First-principles data

## YSiSe3 [No. 14], start: r²SCAN
GW (G0W0 from r²SCAN) results
calculated bandgap: 3.1 eV

## BaSrMgTeO6 [F-43m]
HSE06 results
calculated bandgap: 4.2 eV

## monoclinic double perovskite Sr2CaMoO6
HSE06 results
calculated bandgap: 3.8 eV
lab value: optical gap = 2.7 eV (at room temperature, from the onset of optical absorption)

## AgZn2InS4 [No. 121]
DD-RSH-CAM with spin-orbit coupling results
calculated bandgap: 2.7 eV
lab value: Ag0.5In0.5ZnS2 (alloy): optical gap = 1.95 eV (solid solution of ZnS and AgInS2)

## KSn3As3 [No. 62]
HSE06 results
calculated bandgap: 1.3 eV

## La(CN2)F [No. 63]
DD-RSH-CAM with spin-orbit coupling results
calculated bandgap: 5.0 eV

## Lu2Mo4O15 [No. 14]
HSE06 results
calculated bandgap: 4.8 eV

## Mg2TeO5 [No. 15]
HSE06 results
calculated bandgap: 4.4 eV

## SiSe15O32 [Cm]
HSE06+D3 results
calculated bandgap: 4.4 eV

## post-perovskite MgSiO3
HSE06 results
calculated bandgap: 7.1 eV
lab value: MgSiO3 (enstatite, Pbca): band gap = 8.8 eV (300 K, normal-incidence specular reflectance)

## wurtz-stannite Cu2CdSiSe4
DD-r²SCANH with spin-orbit coupling results
calculated bandgap: 1.6 eV

## BaTi4O9 [No. 59]
DD-r²SCANH with spin-orbit coupling results
calculated bandgap: 5.0 eV
lab value: band gap = 3.7 eV